InCl₃ (indium trichloride) [C2/m, No. 12]
functional: BLYP
remark: it relaxed far from the starting structure
unit-cell parameter a: 6.740 angstrom
b-axis lattice constant: 11.673 angstrom
cell parameter along the c axis: 11.038 angstrom
angle β between lattice vectors a and c: 101.51 deg
measured: a = 6.415, b = 11.09, c = 6.292 Å (229.99 K, X-ray diffraction, on the paper's own axes)

Ba₈Sn₄S₁₅ [Pca2₁, No. 29]
functional: r2SCAN0
calculated direct gap E_g^dir: 3.89 eV
measured: band gap 2.31 eV (orthorhombic)

chalcopyrite copper gallium selenide
functional: r2SCANh
calculated VBM–CBM gap: 1.3 eV
measured: band gap 1.7 eV (chalcopyrite, 298 K)

lorandite (TlAsS₂)
functional: r2SCAN0
enthalpy of formation: -0.3 eV/atom

BaMn2P2 [I4/mmm]
functional: BEEF-vdW
longitudinal sound speed: 4.44 km/s
transverse elastic wave velocity: 2.69 km/s
θ_D: 320 K
measured: Debye temperature 348 K (ThCr2Si2-type tetragonal, single crystal, calorimetric, low-temperature heat capacity)

spinel cadmium selenochromite [Fd3̄m, No. 227]
functional: PBE+D3
remark: D3 may have made this false
Cr spin moment: 2.81 Bohr magnetons

wurtzite magnesium telluride
functional: r2SCANh
mean atomic volume: 34 Å³ per atom
measured: volume 32.42 Å³/atom (diffraction)

PbF₂ (lead difluoride) [Fm3̄m, No. 225]
functional: vdW-DF3-opt2
orientation-averaged shear modulus G: 23.1 GPa
tensile modulus (isotropic): 62.6 GPa
polycrystalline Poisson's ratio ν: 0.357
elastic modulus C11: 108 GPa
elastic modulus C12: 56.0 GPa
elastic modulus C13: 56.0 GPa
measured: shear modulus 22.43 GPa (fluorite, single crystal, 298 K, Hill average of single-crystal constants, resonance), Young's modulus 60.6 GPa (β), Poisson's ratio 0.33 (β), C11 88.8 GPa (cubic, single crystal, 300 K), C12 47.2 GPa (fluorite, single crystal)

rhodochrosite (manganese(II) carbonate)
functional: SCAN
orientation-averaged shear modulus G: 48.8 GPa
tensile modulus (isotropic): 128 GPa
polycrystalline Poisson's ratio ν: 0.314
elastic modulus C11: 227 GPa
elastic modulus C12: 96.0 GPa
elastic modulus C13: 77.0 GPa
measured: C11 224 GPa (Brillouin scattering), C12 93 GPa (Brillouin scattering), C13 76 GPa (Brillouin scattering)

HoPt₃ [Pm3̄m, No. 221]
functional: LDA
mean atomic volume: 16 Å³ per atom
measured: volume 16.78 Å³/atom (diffraction)

rock-salt barium sulphide [Fm3̄m, No. 225]
functional: optB88-vdW
orientation-averaged shear modulus G: 25.8 GPa
tensile modulus (isotropic): 65.1 GPa
polycrystalline Poisson's ratio ν: 0.263
elastic modulus C11: 104 GPa
elastic modulus C12: 16.7 GPa
elastic modulus C13: 16.7 GPa

TiOCl [Pmmn]
functional: optB86b-vdW
unit-cell parameter a: 3.233 angstrom
b-axis lattice constant: 3.996 angstrom
cell parameter along the c axis: 7.492 angstrom
measured: a = 3.38, b = 3.79, c = 8.03 Å (diffraction, on the paper's own axes)

marcasite-type chromium diantimonide
functional: revPBE+D3
remark: D3 may have made this false
Cr spin moment: 2.49 Bohr magnetons
measured: ordered moment 1.94 μB (marcasite, for Cr, neutron diffraction)

mullite-type PbAlO(BO₃)
functional: r²SCAN
energy of cohesion: 5.93 eV/atom

chalcopyrite lithium indium ditelluride [I4̄2d, No. 122]
functional: r²SCAN
mean atomic volume: 34 Å³ per atom

EuMnO3 [Pnma]
functional: B3LYP
mean atomic volume: 12 Å³ per atom
measured: volume 11.67 Å³/atom (diffraction)

PbBiO₂Cl [Cmcm, No. 63]
functional: vdW-DF2
enthalpy of formation: -1.5 eV/atom

ThOSe (thorium oxide selenide) [P4/nmm, No. 129]
functional: revPBE
enthalpy of formation: -2.8 eV/atom

bismuthinite (bismuth trisulfide)
functional: PBE
enthalpy of formation: -0.4 eV/atom
measured: formation enthalpy -143.1 kJ/mol (bismuthinite)

erlichmanite (osmium(IV) sulfide), geometry: r2SCAN
functional: CAM-B3LYP
calculated VBM–CBM gap: 3.4 eV
measured: optical gap 2.0 eV (pyrite, polycrystal)

cubic FeV₂O₄
functional: LAK
orientation-averaged shear modulus G: 75.0 GPa
tensile modulus (isotropic): 199 GPa
polycrystalline Poisson's ratio ν: 0.329
elastic modulus C11: 287 GPa
elastic modulus C12: 148 GPa
elastic modulus C13: 148 GPa

MoPt2-type VPt₂ [Immm, No. 71]
functional: optB88-vdW
V spin moment: 0.00 Bohr magnetons

zircon-type yttrium chromate(V)
functional: PBE0
unit-cell parameter a: 7.110 angstrom
cell parameter along the c axis: 6.216 angstrom
measured: a = 7.089, c = 6.281 Å (zircon, 300 K, powder XRD)

barite-type barium chromate(VI), geometry: r2SCAN
functional: mTASK
calculated direct gap E_g^dir: 3.72 eV
measured: band gap 2.63 eV